* Bi₂Fe₄O₉ (space group Pbam): BEEF-vdW volume 14 A^3/atom; vs measured: volume 13.43 Å³/atom (diffraction)
* AuI (space group P42/ncm): PBE0 volume 41 A^3/atom; vs measured: volume 32.48 Å³/atom (diffraction)
* RhPb (space group P6/mmm): PBE+D3 volume 21 A^3/atom; vs measured: volume 20.61 Å³/atom (diffraction)
* CsCl-type RhGa: revTPSS volume 13 A^3/atom; vs measured: volume 13.55 Å³/atom (diffraction)
* Zr₅Ge₃ (space group P6₃/mcm): PBE0 volume 20 A^3/atom
* fluorite-type cobalt disilicide: r²SCAN0 volume 12 A^3/atom; vs measured: volume 12.87 Å³/atom (diffraction)
* fluorite thorium(IV) oxide: PBEsol volume 14 A^3/atom; vs measured: volume 14.57 Å³/atom (diffraction)
* AuBe5-type ZrNi₅ (space group F-43m): OFR2 volume 12 A^3/atom
* Heusler Rh2CuSn (space group Fm-3m): revPBE+D3 volume 14 A^3/atom; vs measured: volume 14.51 Å³/atom (diffraction)
* rhombohedral silver tantalate (space group R3c): r²SCAN volume 12 A^3/atom; vs measured: volume 12.10 Å³/atom (diffraction)
* green phase BaDy₂CuO₅: PBE volume 14 A^3/atom; vs measured: volume 13.73 Å³/atom (diffraction)
* ZrPd (space group Cmcm): PBE volume 19 A^3/atom